We ran GGA-PBEsol on monoclinic PdNi5 (P2/m) and found that its net spin moment is 0.6 Bohr magnetons per atom.

We ran PBE0@PBE on a (001)-oriented surface of tetragonal lithium aluminum oxide (LiAlO2) (P41212) (11.0-Å-thick slab) and found that its calculated bandgap is 6.3 eV.

When a sheet of Janus SnSSe (P3m1) (2 layers) is calculated with PBE+D3(BJ), the energy of cleavage is 0.4 J m⁻².

We ran GGA-PBE on Cl replacing S (ClS) (next to 1 Hg and 3 Mg) in rhombohedral MgHgS2 (R3m) (1-in-14 replacement) and found that its ΔE_sub is 0.2 eV.

We ran GGA-PBEsol on tetragonal zirconium dioxide and found that its a is 3.582 Å, its cell length c is 5.172 Å, its volumetric mass density is 6.167 g/cc, its average nearest-neighbor distance ⟨d_NN⟩ is 2.073 Å and its shortest interatomic contact is 2.073 Å. In the lab, it shows a = 3.592, c = 5.179 Å (diffraction) and a density of 6.1 g/cm³ (tetragonal).

When NaLiC2 (Imm2) is calculated with PBE+D3(BJ), the volume per atom is 15 Å³ per atom.

When an atomically thin sheet of monoclinic HfSnSe4 (P2/m) (3 layers thick) is calculated with r2SCAN+D3(BJ), the electron work function is 6.2 eV.

When the (111) surface of LaBi3 (Pm-3m) (8.7 Å film) is calculated with LDA (VWN) (remark: doubtful: it includes the strain energy of another functional's geometry), the surface energy γ is 0.6 J m⁻².

We ran GGA-PBE on the (100) surface of MgZnF4 (P-421m) (9.5 Å film) and found that its average nearest-neighbor distance ⟨d_NN⟩ is 1.986 Å, its height difference between the highest and lowest nuclei in the film is 9.200 Å and its shortest interatomic contact is 1.936 Å.

We ran rev-vdW-DF2 on P replacing S (PS) (next to 3 Mo) in hexagonal MoWS4 (P-6m2) (-1% (0001) epitaxial strain, dopant fraction 1/16) and found that its a is 3.119 Å, its cell length c is 12.23 Å, its mean dopant–neighbour distance over the 3 closest atoms is 2.408 Å and its relative change in volume per atom is -1.769 %.

We ran GGA-PBEsol on a trigonal CdHgTe2(11-20) slab (P3m1) (4.6-Å-thick slab) and found that its surface energy γ is 0.2 J m⁻².

When a neutral C interstitial defect (C_i) in cubic In3Te4 (Fd-3m) (28-atom supercell, In-rich conditions) is calculated with r²SCAN (remark: doubtful: the cells may differ in a second way, such as a distortion that only some of them made, so their differences needn't come from the stated change), the formation energy is 3.3 eV.